Computed values

1. monoclinic molybdenum ditelluride (P21/m, monoclinic): DFT-LDA (remark: doubtful: it includes the strain energy of another functional's geometry) ΔHf -0.26 eV atom⁻¹; vs experiment: formation enthalpy = -84 kJ/mol (powder, 298.15 K, quoted from O'Hare and Hope)
2. monoclinic In4GaAlN3As3 (Cm, monoclinic): DFT (PBEsol) ΔHf -0.06 eV atom⁻¹
3. trigonal Mo3VSe7Te (P3m1, trigonal): mBEEF (remark: doubtful: it includes the strain energy of another functional's geometry) ΔHf -0.55 eV atom⁻¹
4. BaCo2N2 (I4/mcm): DFT (PBEsol) ΔHf -0.48 eV atom⁻¹